Computed values

## MgFe2O4 (Imma)
r²SCAN+rVV10 results
cell parameter a: 5.876 Å
unit-cell edge length b: 5.910 Å
c-axis length: 8.308 Å

## distorted-rutile NbO$_2$ (#88)
rev-vdW-DF2 results
cell parameter a: 13.711 Å
c-axis length: 6.028 Å
experimental value: a = 13.66, c = 5.964 Å (distorted rutile, tetragonal, neutron diffraction)

## tetragonal GeO$_2$
vdW-DF-cx results
cell parameter a: 4.428 Å
c-axis length: 2.889 Å
experimental value: a = 4.396, c = 2.863 Å (tetragonal)

## gillespite (BaFeSi$_4$O$_{10}$)
MS2 results
cell parameter a: 7.519 Å
c-axis length: 16.284 Å
experimental value: a = 7.516, c = 16.077 Å (gillespite)

## aragonite-type PbCO$_3$
LAK results
cell parameter a: 6.191 Å
unit-cell edge length b: 5.225 Å
c-axis length: 8.646 Å
experimental value: a = 5.19 Å (oP20, on the paper's own axes)

## antifluorite Na2Se (Fm-3m)
BEEF-vdW results
cell parameter a: 6.873 Å
experimental value: a = 6.809 Å (antifluorite)

## GdCd$_4$O(BO$_3$)$_3$ (#8)
vdW-DF3-opt2 results
cell parameter a: 7.937 Å
unit-cell edge length b: 15.729 Å
c-axis length: 3.531 Å
unit cell parameter beta: 99.88 degrees

## CaZn$_2$N$_2$ (#164)
rev-vdW-DF2 results
cell parameter a: 3.447 Å
c-axis length: 5.984 Å
experimental value: a = 3.464, c = 6.01 Å (powder X-ray diffraction)

## ScAu (#221)
optB86b-vdW results
cell parameter a: 3.373 Å
experimental value: a = 3.369 Å (experimental lattice constant quoted from earlier work)

## α-La$_2$S$_3$
vdW-DF-cx results
cell parameter a: 7.507 Å
unit-cell edge length b: 4.127 Å
c-axis length: 15.683 Å
experimental value: a = 7.66, b = 4.22, c = 15.95 Å (diffraction, on the paper's own axes)

## Ba$_3$MgSb$_2$O$_9$ (#194)
HSE06+D3 results
cell parameter a: 5.783 Å
c-axis length: 14.290 Å
experimental value: a = 5.844, c = 14.409 Å (diffraction)

## alpha-Na$_2$MoO$_4$
HSE06+D3 results
cell parameter a: 8.981 Å
experimental value: a = 9.108 Å (298 K)

## SnGeS$_3$ (#14)
DFT (PBE) results
cell parameter a: 7.915 Å
unit-cell edge length b: 10.711 Å
c-axis length: 6.922 Å
unit cell parameter beta: 105.34 degrees
experimental value: b = 10.22, c = 6.873 Å (on the paper's own axes)

## defect chalcopyrite HgIn$_2$Te$_4$
r²SCAN0 results
cell parameter a: 6.326 Å
c-axis length: 12.484 Å
experimental value: a = 6.21 Å (tetragonal, chalcopyrite type)

## PrAlO$_3$ (#167)
DFT-LDA results
cell parameter a: 5.294 Å
c-axis length: 12.827 Å
experimental value: a = 5.334, c = 12.97 Å

## RbAg2SbS4 (P3221)
BEEF-vdW results
remark: it relaxed far from the starting structure
cell parameter a: 6.799 Å
c-axis length: 17.565 Å
experimental value: a = 6.63, c = 16.7 Å (diffraction)

## hP12-WB$_2$
BEEF-vdW results
cell parameter a: 3.016 Å
c-axis length: 14.070 Å
experimental value: a = 2.985, c = 13.878 Å (W2B5 type, arc-melted, X-ray powder diffraction)

## NiPS$_3$ (#12)
revPBE+D3 results
remark: D3 may have made this false
cell parameter a: 5.722 Å
unit-cell edge length b: 9.920 Å
c-axis length: 6.249 Å
unit cell parameter beta: 107.20 degrees
experimental value: a = 5.812 Å (on the paper's own axes)

## Rb3Ti3O(PO4)3(P2O7) (Pca21)
vdW-DF3-opt2 results
cell parameter a: 18.312 Å
unit-cell edge length b: 6.330 Å
c-axis length: 14.830 Å
experimental value: a = 18.297, b = 6.304, c = 14.794 Å (orthorhombic, single crystal, 296.15 K, single-crystal XRD, on the paper's own axes)

## Ga$_2$Sn$_2$S$_5$ (#33)
rVV10 results
cell parameter a: 12.642 Å
unit-cell edge length b: 6.317 Å
c-axis length: 11.009 Å
experimental value: a = 12.41, b = 6.22, c = 10.88 Å (diffraction, on the paper's own axes)

## β-MgMoO$_4$
HSEsol results
cell parameter a: 10.220 Å
unit-cell edge length b: 9.214 Å
c-axis length: 6.990 Å
unit cell parameter beta: 107.09 degrees

## full-Heusler Ni$_2$VSn
DFT (PBE) results
cell parameter a: 6.059 Å
experimental value: a = 6.04 Å (L2_1)

## orthorhombic BeSiN2 (Pna21)
vdW-DF3-opt2 results
cell parameter a: 4.983 Å
unit-cell edge length b: 5.752 Å
c-axis length: 4.687 Å
experimental value: a = 2.869, c = 4.668 Å (mean value; basic cell, superstructure ignored, on the paper's own axes)

## CaMn2O4 (Pbcm)
SCAN results
cell parameter a: 3.156 Å
unit-cell edge length b: 9.918 Å
c-axis length: 9.644 Å
experimental value: a = 3.159, b = 9.996, c = 9.678 Å (300 K, diffraction, on the paper's own axes)

## rocksalt PdH
r²SCAN+D4 results
cell parameter a: 4.069 Å
experimental value: a = 4.1 Å (NaCl type, approximate value)

## tetragonal TlSe (I4/mcm)
r²SCAN+rVV10 results
cell parameter a: 8.023 Å
c-axis length: 7.027 Å
experimental value: a = 8.03, c = 7.014 Å

## CsSc(SeO$_3$)$_2$ (#62)
revTPSS results
cell parameter a: 17.973 Å
unit-cell edge length b: 5.648 Å
c-axis length: 7.099 Å
experimental value: a = 17.48, b = 5.604, c = 6.992 Å (298 K, diffraction, on the paper's own axes)

## rock-salt ZrC (Fm-3m)
r²SCAN+D3 results
cell parameter a: 4.695 Å
experimental value: a = 4.698 Å (face-centred cubic)

## AsI$_3$ (#148)
HSE06 hybrid DFT results
cell parameter a: 7.553 Å
c-axis length: 23.111 Å
experimental value: a = 7.19, c = 21.38 Å (DO5)

## NH$_4$Cl (#215)
optB86b-vdW results
cell parameter a: 3.813 Å

## NaBa$_2$Cu$_3$S$_5$ (#12)
DFT (PBEsol) results
cell parameter a: 16.313 Å
unit-cell edge length b: 5.456 Å
c-axis length: 10.246 Å
unit cell parameter beta: 98.48 degrees

## antifluorite K$_2$Se
B3LYP results
cell parameter a: 7.783 Å
experimental value: a = 7.68 Å (fluorite, X-ray diffraction)